Simulation summary

crystal; symmetry; case; measured; functional; remark; result
LuAP (LuAlO3); -; -; density 8.4 g/cm³ (298 K, Ce-activated); PBE0; -; "theoretical Eg^dir 8.48 eV; calculated density 8.36 g/cm^3; ΔE vs. competing phases 14 meV per atom"
Sc2AuGa; Fm-3m; -; -; r²SCAN; -; magnetic moment 0.00 μB/atom
Cu10MnPd(PO4)4; P1; -; -; r²SCAN; -; formation enthalpy -1.30 eV per atom
(10-14)-oriented K2Mg5SnO8 surface; R-3m; -; -; band alignment in G0W0 (on r2SCAN's bands); a learned potential puts a cut that couldn't be used 0.32 J/m² lower; "ionisation potential of the most stable crystal face from one-shot GW 5.36 eV; electron affinity from one-shot GW -0.06 eV"
Ni17V12O48; C2/m; -; -; r2SCAN+U; -; theoretical band gap Eg 0.00 eV
Pt2Si; I4/mmm; (001) surface; Pt2Si (I4/mmm): work function 5.17 eV (photoemission in ultrahigh vacuum); r²SCAN; -; work function 5.07 eV
TaWMn2; Fm-3m; -; -; GGA-PBEsol; -; bulk modulus K 288 GPa
half-Heusler NbIrGe; -; -; -; r²SCAN; -; formation enthalpy -0.73 eV per atom
Ti2Pd10AgAu5In2; C2/m; -; -; r²SCAN; -; magnetic moment 0.00 μB/atom
Tl11CuPa4F32; Cm; -; -; PBE0; -; theoretical band gap Eg 3.99 eV
La7Sc8ThO24; Pm; species: O2; -; r²SCAN; -; "energy cost of O2 loss 12.61 eV per molecule; mass loss as O2 in the first decomposition step 1.6 %"
Sr3LaAl8; Cmcm; -; -; r²SCAN; -; "calculated density 3.45 g/cm^3; ΔE vs. competing phases 18 meV per atom; E_coh 3.51 eV per atom; total density of states (TDOS) at EF 0.31 per eV per atom"
Lu2MoO6; C2/c; -; -; HSE06; -; "theoretical Eg^dir 3.19 eV; theoretical band gap with SOC 3.18 eV"
Ca3GaO; Pm-3m; treated as non-magnetic; -; r²SCAN; -; "calculated density 3.15 g/cm^3; E_coh 3.90 eV per atom; total density of states (TDOS) at EF 0.795 per eV per atom"
Cs6Ta5Nb(O2)F34; P1; -; -; derived from HSE06, and from the study of self-trapping (r2SCAN+rVV10, with the carrier's self-interaction removed); -; theoretical band gap minus the self-trapped hole level depth 1.11 eV
Zn8GaGe7N16; P1; -; -; r²SCAN; -; volume 11.4 Å³ per atom
CsTbS2; P63/mmc; -; -; r2SCAN+rVV10; -; "calculated density 5.14 g/cm^3; ΔE vs. competing phases -157 meV per atom"
Cu11Hg4Ge5Te20; I-42m; -; -; r²SCAN; -; volume 28.1 Å³ per atom
Ta2O5; Pnma; -; Ta2O5 (Amm2): band gap 4.0 eV (powder, diffuse reflectance); HSE06; -; theoretical band gap Eg 4.57 eV
Y7Cu16TcO32; C2; -; -; r2SCAN+U; -; formation enthalpy -1.83 eV per atom
(10-10)-oriented WZ AlAs surface; -; slab: large; -; the study of adsorption in HSE06+D4 (starting from r2SCAN's structures); -; ΔE_ads(CO) at the HSE06-D4 level -0.62 eV
CsHf12Sb4Te4; Cmmm; -; -; r2SCAN+rVV10; -; formation enthalpy -0.58 eV per atom
Pb3CdI8; R-3m; -; -; r2SCAN+rVV10; -; volume 40.5 Å³ per atom
(210)-oriented BaSe2 surface; Pa-3; -; -; r2SCAN+rVV10; -; surface energy γ 0.42 J m⁻²